DFT results

[r²SCAN] orthorhombic SnIn₄Sb₂Se (Fmm2, #42): cell parameter a = 9.169 Å, lattice constant b = 9.173 Å, cell parameter along the c axis = 13.03 Å, theoretical density = 5.458 g cm⁻³, average distance from each atom to its closest neighbor = 2.800 Å
[r²SCAN] trigonal IrCo₂TiSi₅ (P3m1, #156), ε_biax = +0.5% in the (0001) plane: cell parameter a = 3.886 Å, cell parameter along the c axis = 9.657 Å, theoretical density = 6.552 g cm⁻³, average distance from each atom to its closest neighbor = 2.333 Å, d_min(Ti–first shell) = 2.392 Å, longest Ti bond length in the first coordination shell = 2.749 Å
[r²SCAN+D3(BJ)] triclinic C₂₈H₂₆N₄S₄ (P-1, #2), pressurized to 4.5 GPa: cell parameter a = 5.004 Å, lattice constant b = 6.494 Å, cell parameter along the c axis = 17.16 Å, theoretical density = 1.763 g cm⁻³, average distance from each atom to its closest neighbor = 1.195 Å, d_min(S–first shell) = 1.719 Å [observed: C28H26N4S4 (P-1): a = 5.27, b = 7.28, c = 18.461 Å (single crystal, 133 K, single-crystal X-ray diffraction, on the paper's own axes)]
[r²SCAN] NiCuGaAl (F-43m): cell parameter a = 5.820 Å, theoretical density = 7.378 g cm⁻³, average distance from each atom to its closest neighbor = 2.520 Å
[HSE06] monoclinic GaBi₂S₄Cl (C2/m, #12), pressurized to 1.5 GPa: cell parameter a = 12.02 Å, lattice constant b = 3.804 Å, cell parameter along the c axis = 9.004 Å, theoretical density = 5.963 g cm⁻³, average distance from each atom to its closest neighbor = 2.565 Å, ⟨d⟩ from the Ga site to its 6 NNs = 2.485 Å
[HSE06+D3] monoclinic C₁₈H₈N₄O₂ (C2/m, #12), pressurized to 6 GPa: cell parameter a = 9.819 Å, lattice constant b = 15.47 Å, cell parameter along the c axis = 3.409 Å, theoretical density = 2.003 g cm⁻³, average distance from each atom to its closest neighbor = 1.195 Å, d_min(O–first shell) = 1.228 Å [observed: C18H8N4O2 (C2/m): a = 10.591, b = 16.035, c = 3.802 Å (296 K, X-ray diffraction, on the paper's own axes)]
[GGA-PBEsol] tetragonal Pd₆CoFe (P4/mmm, #123), ε_biax = -0.75% in the (001) plane: cell parameter a = 3.781 Å, cell parameter along the c axis = 7.705 Å, theoretical density = 11.36 g cm⁻³, average distance from each atom to its closest neighbor = 2.673 Å, d_min(Co–first shell) = 2.673 Å, longest Co bond length in the first coordination shell = 2.696 Å
[HSE06] trigonal Al₃Sr₃Si₂SbO₁₄ (P321, #150), ε_biax = -1.5% in the (0001) plane: cell parameter a = 8.103 Å, cell parameter along the c axis = 5.074 Å, theoretical density = 4.292 g cm⁻³, average distance from each atom to its closest neighbor = 1.807 Å, d_min(Sb–first shell) = 1.972 Å, longest Sb bond length in the first coordination shell = 1.972 Å
[r²SCAN] orthorhombic HgPb₂Te₃ (Immm, #71): cell parameter a = 4.534 Å, lattice constant b = 6.440 Å, cell parameter along the c axis = 13.43 Å, theoretical density = 8.448 g cm⁻³, average distance from each atom to its closest neighbor = 3.149 Å
[r²SCAN] tetragonal Cd₂SnS₂Se (I4mm, #107), ε_biax = -0.75% in the (110) plane: cell parameter a = 4.001 Å, cell parameter along the c axis = 16.78 Å, theoretical density = 6.016 g cm⁻³, average distance from each atom to its closest neighbor = 2.725 Å, d_min(Sn–first shell) = 2.719 Å, longest Sn bond length in the first coordination shell = 2.996 Å
[r²SCAN] tetragonal Mg₄SrBa₃ (P4/mmm, #123), uniaxially strained by -1.5% along [001]: cell parameter a = 4.389 Å, cell parameter along the c axis = 16.73 Å, theoretical density = 3.075 g cm⁻³, average distance from each atom to its closest neighbor = 3.716 Å, d_min(Ba–first shell) = 3.766 Å, longest Ba bond length in the first coordination shell = 4.389 Å
[r²SCAN] CdSn3Se4 (R-3m): cell parameter a = 4.215 Å, cell parameter along the c axis = 81.86 Å, theoretical density = 6.205 g cm⁻³, average distance from each atom to its closest neighbor = 2.955 Å
[GGA-PBEsol] fergusonite NbLuO₄ (C2/c, #15), ε_biax = +1.5% in the (001) plane: cell parameter a = 7.045 Å, lattice constant b = 10.94 Å, cell parameter along the c axis = 5.031 Å, theoretical density = 7.752 g cm⁻³, average distance from each atom to its closest neighbor = 1.935 Å, d_min(Lu–first shell) = 2.271 Å [observed: NbLuO4 (C2/c): a = 6.981, b = 10.827, c = 5.041 Å (single crystal, single-crystal X-ray diffraction, on the paper's own axes)]
[HSE06] triclinic Zn₄Si₃GeO₁₂ (P-1, #2), pressurized to 2.5 GPa: cell parameter a = 4.843 Å, lattice constant b = 4.943 Å, cell parameter along the c axis = 7.045 Å, theoretical density = 6.011 g cm⁻³, average distance from each atom to its closest neighbor = 1.829 Å, d_min(O–first shell) = 1.756 Å
[rVV10] triclinic C₄H₅N₃O₅ (P-1, #2): cell parameter a = 6.236 Å, lattice constant b = 6.867 Å, theoretical density = 1.804 g cm⁻³, average distance from each atom to its closest neighbor = 1.150 Å [observed: a = 6.302, b = 6.923, c = 8.233 Å (single crystal, 170 K, single-crystal X-ray diffraction, on the paper's own axes)]
[HSE06+D3] triclinic C₈H₇ClO₂Ru (P-1, #2), pressurized to 2 GPa: cell parameter a = 6.386 Å, lattice constant b = 7.318 Å, cell parameter along the c axis = 9.095 Å, theoretical density = 2.285 g cm⁻³, average distance from each atom to its closest neighbor = 1.222 Å, d_min(C–first shell) = 1.075 Å
[HSE06] orthorhombic Ga₂CaSe₂Te₂ (Cccm, #66), ε_biax = +1.2% in the (001) plane: cell parameter a = 6.636 Å, lattice constant b = 11.07 Å, cell parameter along the c axis = 11.19 Å, theoretical density = 4.790 g cm⁻³, average distance from each atom to its closest neighbor = 2.612 Å, d_min(Se–first shell) = 2.430 Å
[HSE06] triclinic Ga₂ZnS₂TeSe (P1, #1), uniaxially strained by -0.8% along [001]: cell parameter a = 5.588 Å, lattice constant b = 5.611 Å, cell parameter along the c axis = 6.538 Å, theoretical density = 4.638 g cm⁻³, average distance from each atom to its closest neighbor = 2.367 Å, d_min(Ga–first shell) = 2.294 Å
[HSE06] trigonal Zn₃Mg₃S₄Se₂ (P3m1, #156), uniaxially strained by +1% along [1-100]: cell parameter a = 4.011 Å, cell parameter along the c axis = 19.49 Å, theoretical density = 3.419 g cm⁻³, average distance from each atom to its closest neighbor = 2.406 Å, d_min(S–first shell) = 2.347 Å, longest S bond length in the first coordination shell = 2.459 Å
[r²SCAN] InSb (Cmcm), at 4 GPa: cell parameter a = 5.953 Å, lattice constant b = 6.152 Å, cell parameter along the c axis = 17.15 Å, theoretical density = 7.505 g cm⁻³, average distance from each atom to its closest neighbor = 2.953 Å, d_min(Sb–first shell) = 2.916 Å [observed: InSb (cubic -43m, F-43m) at ambient pressure: density = 5770 kg/m³]
[HSE06] orthorhombic SnPb₂S₃ (Pmmn, #59): cell parameter a = 4.182 Å, lattice constant b = 12.53 Å, cell parameter along the c axis = 6.123 Å, theoretical density = 6.511 g cm⁻³, average distance from each atom to its closest neighbor = 2.716 Å, d_min(Pb–first shell) = 2.782 Å
[r²SCAN+D3(BJ)] C8H8Br4 (P21/c), at 2 GPa: cell parameter a = 6.316 Å, lattice constant b = 11.94 Å, cell parameter along the c axis = 7.786 Å, theoretical density = 3.003 g cm⁻³, average distance from each atom to its closest neighbor = 1.298 Å, d_min(C–first shell) = 1.086 Å [observed: C8H8Br4 (P21/c): a = 6.603 Å (173 K, X-ray diffraction, on the paper's own axes)]
[HSE06+D3] SeBr3 (Cm), at 1 GPa: cell parameter a = 6.617 Å, lattice constant b = 11.27 Å, cell parameter along the c axis = 6.992 Å, theoretical density = 4.341 g cm⁻³, average distance from each atom to its closest neighbor = 2.453 Å, d_min(Br–first shell) = 2.362 Å
[r²SCAN] In2GaAlSb4 (Amm2): cell parameter a = 4.496 Å, lattice constant b = 8.983 Å, cell parameter along the c axis = 12.71 Å, theoretical density = 5.263 g cm⁻³, average distance from each atom to its closest neighbor = 2.719 Å, d_min(Sb–first shell) = 2.683 Å
[r²SCAN+D3(BJ)] monoclinic Nb₂PtTe₆ (C2/m, #12): cell parameter a = 14.30 Å, lattice constant b = 3.713 Å, cell parameter along the c axis = 9.225 Å, theoretical density = 8.023 g cm⁻³, average distance from each atom to its closest neighbor = 2.722 Å, lattice parameter β (conventional cell) = 104.3 deg
[r²SCAN] rhombohedral IrO₃ (R-3c, #167): cell parameter a = 4.826 Å, cell parameter along the c axis = 12.78 Å, theoretical density = 9.281 g cm⁻³, average distance from each atom to its closest neighbor = 1.916 Å
[GGA-PBEsol] vacancy-ordered double perovskite Cs2PtCl6 (Fm-3m): cell parameter a = 10.20 Å, theoretical density = 4.221 g cm⁻³, average distance from each atom to its closest neighbor = 2.609 Å, d_min(Pt–first shell) = 2.323 Å, longest Pt bond length in the first coordination shell = 2.323 Å [observed: a = 10.19 Å (cubic, powder X-ray diffraction), density = 4.197 g/cm³]
[r²SCAN] Ta2N (P-31m), +0.75% biaxial strain in the (0001) plane: cell parameter a = 5.330 Å, cell parameter along the c axis = 4.903 Å, theoretical density = 15.53 g cm⁻³, average distance from each atom to its closest neighbor = 2.152 Å, d_min(N–first shell) = 2.148 Å, longest N bond length in the first coordination shell = 2.168 Å [observed: unstrained Ta2N (hexagonal, P63/mmc): density = 15600 kg/m³, or 15.6 g/cm³; unstrained Ta2N (trigonal, P-31m): a = 5.255, c = 4.919 Å]
[r²SCAN+D3(BJ)] CI3F (Pnma), at 6 GPa: cell parameter a = 7.804 Å, lattice constant b = 9.863 Å, cell parameter along the c axis = 6.402 Å, theoretical density = 5.550 g cm⁻³, average distance from each atom to its closest neighbor = 1.826 Å, d_min(C–first shell) = 1.359 Å
[r²SCAN] monoclinic Sn₁₀Ca₃Sr₃ (C2, #5): cell parameter a = 8.494 Å, lattice constant b = 10.55 Å, cell parameter along the c axis = 10.79 Å, theoretical density = 5.395 g cm⁻³, average distance from each atom to its closest neighbor = 3.133 Å, lattice parameter β (conventional cell) = 90.33 deg
[r²SCAN+D3(BJ)] C14H10Al2Cl4O4 (P-1): cell parameter a = 7.211 Å, lattice constant b = 8.513 Å, cell parameter along the c axis = 8.677 Å, theoretical density = 1.640 g cm⁻³, average distance from each atom to its closest neighbor = 1.294 Å [observed: a = 7.189, b = 8.683, c = 8.918 Å (100 K, X-ray diffraction, on the paper's own axes)]
[r²SCAN] rhombohedral Pb₇S₃Se₃Te (R3m, #160), ε_biax = -2% in the (0001) plane: cell parameter a = 4.256 Å, cell parameter along the c axis = 75.97 Å, theoretical density = 7.989 g cm⁻³, average distance from each atom to its closest neighbor = 3.030 Å, d_min(Te–first shell) = 3.203 Å, longest Te bond length in the first coordination shell = 3.203 Å